DFT results

Zr₃TeO₈ in P1, #1 | r²SCAN | G: 79 GPa | Young's modulus: 205 GPa
HfTa₂Co₂CuInSn₂ in Amm2, #38 | r²SCAN | bulk elastic modulus: 153 GPa
CdIr₂S₄ in Fd-3m, #227 | HSE | calculated electronic band gap: 2.14 eV
Sr3AlO4F in I4/mcm | r²SCAN+rVV10 | ΔE_f: -3.42 eV/atom
PbZnO2 in P-3m1 | r²SCAN | mass density: 6.94 g/cm³ | energy above the convex hull of competing phases: 62 meV atom⁻¹ | E_coh: 3.87 eV/atom
AlTaN₂ in P3m1, #156 | r²SCAN | mass density: 9.24 g/cm³ | energy above the convex hull of competing phases: 177 meV atom⁻¹ | E_coh: 6.60 eV/atom | Fermi-level density of states: 0.29 per eV per atom
α-GaTe | r²SCAN+D4 | G: 14 GPa | Young's modulus: 35 GPa
NaBC in P63/mmc, (0001) surface | r²SCAN | WF: 2.98 eV
Bi₂(SO₃)(SO₄)₂ in Cc, #9 | r²SCAN | atomic volume: 14.9 Å³ per atom
(110)-oriented Y₆CoV₅O₂₄ surface in F222, #22 | the study of adsorption in HSE06 (starting from r²SCAN's structures) | energy of hydrogen adsorption with the Heyd–Scuseria–Ernzerhof (HSE06) functional: -2.85 eV
(001)-oriented Fe₂O₃ surface in C2/m, #12 | r²SCAN | ionization potential: 6.25 eV; vs expt.: Fe2O3 (hematite (alpha, corundum type), R-3c): ionisation energy 6.6 eV (film, photoelectron spectroscopy)
(0001)-oriented AcO surface in P3m1, #156 | r²SCAN+rVV10 | γ_surf: 0.35 J/m²
(001)-oriented VO(NO₃)₃ surface in P2₁/c, #14 | r²SCAN+rVV10 | γ_surf: 0.16 J/m²
MoB4 in P63/mmc, (10-11) surface | r²SCAN+rVV10 | γ_surf: 3.26 J/m²
Ca₃Si₂Te₆ in P-31c, #163 | the study of doping limits (r²SCAN, against HSE06's band edges) | E_F − E_V at the p-type doping limit: 0.55 eV | n-type pinning energy below the CBM: 0.86 eV | minimum of the electron and hole doping limits: 0.55 eV
LaTa3O9 in P21/m | HSE | calculated electronic band gap: 4.69 eV; vs expt.: LaTa3O9 (perovskite): band gap 3.87 eV
Y2Zn3 in Cmcm, (010) surface | r²SCAN | WF: 2.93 eV
trigonal FePO₄ | r²SCAN | atomic volume: 13.8 Å³ per atom; vs expt.: volume 13.73 Å³/atom (diffraction)
Sr3CaSe4 in Cmmm | G₀W₀@r²SCAN | calculated difference between the direct and fundamental G0W0 band gaps without excitonic effects: 0.03 eV
Zr3As in Cmcm, (113) surface | r²SCAN | γ_surf: 1.81 J/m²
MoO3 in P63/m | r²SCAN+U | atomic volume: 15.4 Å³ per atom; vs expt.: MoO3 (Pnma): volume 12.69 Å³/atom (diffraction)
BaBi₂O₆ in P-31m, #162 | r²SCAN+rVV10 | ΔE_f: -1.54 eV/atom
SrCaSiO₄ in P2₁/c, #14 | PBEsol ΔSCF, scaled to measurement | estimated energy of the first Ce³⁺ 4f–5d absorption band: 3.88 eV
SmInS₂ in R-3m, #166 | HSE (remark: without spin-orbit coupling) | hole Fermi surface complexity factor (HSE06): 1.2 | smallest principal hole effective mass (HSE06): 0.17 m_0 | HSE06 hole effective mass along the heaviest direction: 0.50 m_0 | minimum vertical separation between the two highest valence bands near the VBM (HSE06): 1.62 eV | assured hole Fermi surface complexity factor (HSE06): 1.2 | assured hole density-of-states effective mass (HSE06): 0.34 m_0
K₂Sn₂O₃ in P4₂/nnm, #134 | r²SCAN+rVV10 | atomic volume: 20.7 Å³ per atom; vs expt.: K2Sn2O3 (R-3m): volume 21.28 Å³/atom (diffraction)
CsPt2Sn in P63/mmc, (0001) surface | r²SCAN | γ_surf: 0.23 J/m²
TiSi₂O₆ in C2, #5 | r²SCAN | self-trapping energy E_ST of a hole: 0.52 eV | self-trapped hole level depth: 1.66 eV | STH level depth on oxygen: 1.66 eV
LiSr3CdAsS3 in R3m | r²SCAN | net magnetization: 0.00 Bohr magnetons per atom
HfNb₄Si₂Sb in C2/m, #12 | r²SCAN | atomic volume: 17.4 Å³ per atom
NbSbO₄ in Pna2₁, #33 | r²SCAN | mass density: 5.65 g/cm³ | energy above the convex hull of competing phases: -33 meV atom⁻¹ | E_coh: 5.67 eV/atom; vs expt.: density 5.728 g/cm³ (stibiocolumbite, calculated from X-ray cell)
MoInB in Cmcm, #63 | r²SCAN+rVV10 | calculated electronic band gap: 0.00 eV
Ta3Ni4Be2Si2 in Immm | r²SCAN | net magnetization: 0.00 Bohr magnetons per atom